DFT results

When ZnCrO₄ (Cmcm) is calculated with HSE06, the theoretical smallest valence-to-conduction band separation at the same k-point is 3.34 eV. When KScGe₂O₆ (C2/c) is calculated with HSE06, the theoretical smallest valence-to-conduction band separation at the same k-point is 5.69 eV. We ran HSE06 on Sr₃Ga₂P₄ (C2/c) and found that its theoretical smallest valence-to-conduction band separation at the same k-point is 1.87 eV. Measurements on MgTiO3 (R-3) find a band gap of 3.7 eV (geikielite) and a density of 3.895 g/cm³ (geikielite, 299 K, X-ray cell volume). When ilmenite MgTiO₃ is calculated with HSE06, the theoretical smallest valence-to-conduction band separation at the same k-point is 5.39 eV, the ρ is 3.92 g/cm3 and the energy relative to the most stable decomposition products is -9 meV atom⁻¹. We ran HSE06 on cubic Rb₂KGaF₆ and found that its theoretical smallest valence-to-conduction band separation at the same k-point is 8.46 eV. When Li₆ZnCl₈ (Fm3̄m) is calculated with HSE06, the theoretical smallest valence-to-conduction band separation at the same k-point is 6.05 eV, the ρ is 2.40 g/cm3 and the energy relative to the most stable decomposition products is 29 meV atom⁻¹. We ran HSE06 on Ba2ZnAs2 (Ibam) and found that its theoretical smallest valence-to-conduction band separation at the same k-point is 1.36 eV. In experiments on TaSbO4 (stibiotantalite, Pna21), the density is 7.46 g/cm³. In experiments on TaSbO4 (Pna21), the band gap is 3.7 eV (powder, diffuse reflectance). When TaSbO₄ (Pnna) is calculated with HSE06+D3, the theoretical smallest valence-to-conduction band separation at the same k-point is 4.14 eV, the ρ is 7.65 g/cm3 and the energy relative to the most stable decomposition products is -36 meV atom⁻¹. When Ca₃MoO₆ (R3̄) is calculated with HSE06, the theoretical smallest valence-to-conduction band separation at the same k-point is 4.02 eV and the theoretical Eg^SOC is 4.01 eV. We ran HSE06 on MgZrO₃ (R3c) and found that its theoretical smallest valence-to-conduction band separation at the same k-point is 6.46 eV. We ran HSE06 on Ba3Ir2O9 (R-3c) and found that its theoretical smallest valence-to-conduction band separation at the same k-point is 2.35 eV. We ran HSE06 on NiSnO₃ (R3̄) and found that its theoretical smallest valence-to-conduction band separation at the same k-point is 3.38 eV and its theoretical Eg^SOC is 3.35 eV. We ran HSE06 on Cd₅Se₄S (P3m1) and found that its theoretical smallest valence-to-conduction band separation at the same k-point is 1.57 eV. We ran r²SCANh on Ca₃Ga₃SbSi₂O₁₄ (P321) and found that its theoretical smallest valence-to-conduction band separation at the same k-point is 5.53 eV, its ρ is 4.31 g/cm3 and its energy relative to the most stable decomposition products is -9 meV atom⁻¹. We ran HSE06 on BaAg2GeS4 (I222) and found that its theoretical smallest valence-to-conduction band separation at the same k-point is 1.75 eV. When SiTe (R3m) is calculated with HSE06, the theoretical smallest valence-to-conduction band separation at the same k-point is 0.37 eV. We ran r²SCANh on CsSrSiO₃(OH) (P2₁) and found that its theoretical smallest valence-to-conduction band separation at the same k-point is 5.38 eV, its theoretical Eg^SOC is 5.38 eV, its ρ is 4.00 g/cm3 and its energy relative to the most stable decomposition products is 50 meV atom⁻¹. When NbSb₃O₈ (Pc) is calculated with HSE06, the theoretical smallest valence-to-conduction band separation at the same k-point is 3.47 eV and the theoretical Eg^SOC is 3.10 eV. When ZrAuIn (F4̄3m) is calculated with HSE06, the theoretical smallest valence-to-conduction band separation at the same k-point is 0.89 eV. Experimentally, SrCuSeF (P4/nmm) has a band gap of 2.8 eV (film, UV-vis-NIR optical transmission). We ran HSE06 on SrCuSeF (P4/nmm) and found that its theoretical smallest valence-to-conduction band separation at the same k-point is 2.49 eV and its theoretical Eg^SOC is 2.41 eV. In experiments on Sr2FeTaO6 (alloy, Pnma), the band gap is 2.08 eV (nanostructure, diffuse reflectance). We ran r²SCAN+U on Sr₂FeTaO₆ (P2₁/c) and found that its theoretical smallest valence-to-conduction band separation at the same k-point is 2.70 eV. When La₂Pd₂O₇ (Fd3̄m) is calculated with HSE06, the theoretical smallest valence-to-conduction band separation at the same k-point is 2.56 eV. When CdZnGe₂P₄ (I4̄) is calculated with HSE06, the theoretical smallest valence-to-conduction band separation at the same k-point is 1.96 eV and the theoretical Eg^SOC is 1.85 eV. When RaSiO₃ (Pm3̄m) is calculated with HSE06, the theoretical smallest valence-to-conduction band separation at the same k-point is 1.83 eV.